DFT results

ScCuS2 in R3m by EV93 → calculated band gap 0.80 eV [expt.: ScCuS2 (P3m1): band gap 2.05 eV (powder, diffuse reflection spectroscopy)]
LaInF6 in Fm-3m by DD-r2SCANH → calculated band gap 11.79 eV
indium monosulfide (InS) in R-3m by hybrid DFT (HSE06) → calculated band gap 1.64 eV [expt.: InS (β, orthorhombic, Pnnm): band gap 2.07 eV (indirect)]
CdCu in P-6m2 by DFT (LDA) → calculated band gap 0.00 eV
MgY2HfO6 in R3 by r2SCAN0 → calculated band gap 7.57 eV
In2GeTe in I-42d, +0.8% biaxial strain in the (001) plane by SG4 → calculated band gap 0.00 eV
ScZr2Ga6 in P6/mmm by AM05 → calculated band gap 0.00 eV
Zr2CoSi2 in C2/m, under uniaxial strain of -2% in the [100] direction by r2SCAN+SOC → calculated band gap 0.00 eV
RbScMgBr6 in P312 by DFT (r2SCAN) → calculated band gap 3.74 eV
Sn3S2BrCl in Cm, using the Pb3S2BrCl cell parameters by hybrid DFT (HSE06) → calculated band gap 1.54 eV
TaGe in Pnma by hybrid DFT (HSE06) → calculated band gap 0.00 eV
niobium indium carbide (Nb2InC) in R-3m by r2SCAN+rVV10 → calculated band gap 0.00 eV [expt.: Nb2InC (P63/mmc): band gap 0 eV (a metal, no gap)]